Calculated properties

formula  symmetry  case  theory  remark  result  experiment
cubic tantalum carbide  -  -  CHGNet 0.3.0 (machine-learned potential)  -  polycrystalline shear modulus in the Voigt-Reuss-Hill approximation 55.42 GPa; VRH-averaged elastic modulus E 155.6 GPa; single-crystal elastic constant C11 356.3 GPa; single-crystal elastic constant C12 224.6 GPa; single-crystal elastic constant C44 49.39 GPa; Poisson's ratio (Voigt–Reuss–Hill average) 0.404  shear modulus = 216 GPa (room-temperature experiment of Brown et al. 1966), Young's modulus = 560 GPa, C11 = 550 GPa (B1, single crystal, neutron data), C12 = 150 GPa (B1, single crystal, neutron data), C44 = 190 GPa (B1, single crystal, neutron data), Poisson's ratio = 0.24 (298 K)
GaInAsSb  R3m, rhombohedral  -  PET-OMAD-S (machine-learned potential)  -  cell volume per atom 28.4 A^3/atom  -
In2PBi  R3m, rhombohedral  -2.4% uniaxial strain along [11-20], other dimensions held  DFT-PBEsol  -  calculated bandgap 0.00 eV  -
WZrSe2Te2  P3m1, trigonal  -  vdW-DF2  doubtful: it includes the strain energy of another functional's geometry  enthalpy of formation -0.44 eV atom⁻¹  -